* orthorhombic InTi5 (space group Cmmm, #65): r²SCAN DOS at E_F 0.78 per eV per atom
* rhombohedral PuAc3Rb3S8 (space group R-3m, #166): r2SCAN+rVV10 Rb-site V_zz -4.13 ×10²¹ V/m², EFG asymmetry (Rb) 0.14, Rb quadrupolar coupling constant C_Q (absolute value) 13.3 MHz, Rb NQR frequency ν_NQR (highest line) 6.69 MHz, Ac-site V_zz 21.9 ×10²¹ V/m², EFG asymmetry (Ac) 0.32
* Cs3SrPu2Br9 (space group P-3m1): HSE06 calculated band gap E_g 1.10 eV
* tetragonal Cs2IF (space group P4/nmm, #129): r2SCAN+rVV10 E_f -2.35 eV atom⁻¹
* orthorhombic InAg2Ba6 (space group Immm, #71): r²SCAN nearest-neighbour spacing d(Ag–Ag) 2.85 Å, nearest-neighbour bond length d(Ba–Ag) 3.42 Å, nearest-neighbour bond length d(Ba–In) 3.67 Å
* orthorhombic Ba3B2O6 (space group Pnnm, #58): HSE06 calculated minimum direct energy gap 4.73 eV, calculated band gap with SOC 4.73 eV
* cubic CrAg2O4 (space group Fd-3m, #227): r²SCAN average Bader charge of Ag 0.80 e, average Bader charge of Cr 2.17 e, average Bader charge of O -0.94 e
* orthorhombic Al2MgO4 (space group Imma, #74): r²SCAN volume per atom 9.3 Å³ per atom [measured: Al2MgO4 (Fd-3m): volume 9.87 Å³/atom (diffraction)]
* orthorhombic PbSF (space group Cmce, #64): r2SCAN+rVV10 F 2p orbital occupancy per atom 5.6, DOS-weighted average of E − E_VBM over occupied F 2p states -5.33 eV
* orthorhombic In5La6Sr (space group Immm, #71): r²SCAN DOS at E_F 0.85 per eV per atom
* KCdBr2F (space group P21/m): r2SCAN+rVV10 calculated band gap E_g 3.79 eV
* monoclinic Ir3La2Ca3O14 (space group C2/m, #12): r²SCAN calculated band gap with SOC 0.00 eV
* monoclinic CoO2F2 (space group P2/c, #13): r2SCAN+U+rVV10 shifted to the HSE06 gap long-wavelength refractive index 1.48, optical permittivity ε_opt 2.19, refractive index n (λ = 589 nm) 1.50, static electronic birefringence 0.090, birefringence Δn at 589 nm 0.088, V-number 42
* orthorhombic BaTeO3 (space group Pnma, #62): r²SCAN effective mass of electrons 1.70 m₀
* tetragonal ZnFe2Hf3 (space group P4/mmm, #123): r²SCAN average Bader charge of Hf 1.23 e, average Bader charge of Fe -1.32 e, average Bader charge of Zn -1.06 e
* cubic Fe3MnS4 (space group P-43m, #215): HSE06 calculated minimum direct energy gap 2.59 eV
* hexagonal FeVB (space group P-62m, #189): r²SCAN incompressibility 249 GPa
* Rb5Au3O2 (space group Pbam): r2SCAN+rVV10 Rb 4p orbital occupancy per atom 6.0, DOS-weighted average of E − E_VBM over occupied Rb 4p states -11.31 eV, Au 5d orbital occupancy per atom 9.8, DOS-weighted average of E − E_VBM over occupied Au 5d states -3.19 eV, O 2p orbital occupancy per atom 5.3, DOS-weighted average of E − E_VBM over occupied O 2p states -1.69 eV
* tetragonal MnSmSbO (space group P4/nmm, #129): r²SCAN volume per atom 20.3 Å³ per atom
* monoclinic BiOF (space group P2_1/c, #14): r2SCAN shifted to the HSE06 gap direct-transition absorption onset at α = 1 × 10⁴ cm⁻¹ 4.56 eV, calculated absorption threshold measured from the band-gap energy 0.15 eV, direct-transition absorption onset at α = 10 × 10⁴ cm⁻¹ 4.80 eV, direct-transition absorption coefficient α(589 nm) 0.00 per μm, theoretical maximum power conversion efficiency of a 0.5 μm thick solar cell from direct absorption 0.0 %
* monoclinic NiZn2F6 (space group C2/m, #12): r2SCAN+U single-crystal elastic constant C46 4.2 GPa
* orthorhombic NbScP (space group Pnma, #62): r²SCAN (remark: metallic, and in good metals electrons carry most of the heat) K/G 1.54, longitudinal wave velocity 7.10 km/s, transverse sound velocity 4.19 km/s, average speed of sound 4.64 km/s, Debye temperature (Θ_D) 537 K, minimum lattice contribution to the thermal conductivity 1.3 W/m·K
* tetragonal CoMnZrSi2 (space group I-4m2, #119): r²SCAN ε_2 at 0.5 eV excluding the intraband (Drude) term 38, ε_2 at 0.75 eV excluding the intraband (Drude) term 25, ε_2 at 1 eV excluding the intraband (Drude) term 23, ε_2 at 1.25 eV excluding the intraband (Drude) term 19, ε_2 at 1.5 eV excluding the intraband (Drude) term 23, ε_2 at 2 eV excluding the intraband (Drude) term 22
* SrGdAgTe3 (space group Cmcm): r2SCAN+rVV10 electron effective mass for density of states calculations 0.90 m₀, 300 K effective density of conduction-band states N_C 2.2e+19 per cm³, energy difference from the first conduction band to the next with the same spin 0.10 eV, valence-band hole effective mass 0.63 m₀, DOS effective mass m*_DOS (holes) 0.94 m₀, effective density of states in the valence band at 300 K 2.3e+19 per cm³
* C12H12N4 (space group C2/c): r2SCAN+rVV10 calculated band gap E_g 1.26 eV
* orthorhombic ZnMoTi3 (space group Cmcm, #63): r²SCAN ρ × λ (worst axis) 27.7 ×10⁻¹⁶ Ω m²
* triclinic KTe2F9 (space group P-1, #2): r2SCAN+rVV10 effective mass of electrons 9.30 m₀
* monoclinic OsCuCl6 (space group C2/m, #12): r2SCAN+U+rVV10 magnetization M 0.00 μB/atom
* LuAcS3 (space group Cmcm): r²SCAN m_h* along c 0.33 m₀, hole mass along the a-axis 1.1 m₀, hole effective mass along the b axis 1.3 m₀
* rhombohedral WNb4Se10 (space group R3m, #160): r2SCAN+rVV10 DOS at E_F with SOC 0.33 per eV per atom
* orthorhombic ZrCuNaSeS2 (space group Cmcm, #63): r²SCAN calculated minimum direct energy gap 0.58 eV
* tetragonal CuRhTi4 (space group P4/mmm, #123): r²SCAN nearest-neighbour bond length d(Ti–Rh) 2.67 Å, nearest-neighbour bond length d(Ti–Cu) 2.69 Å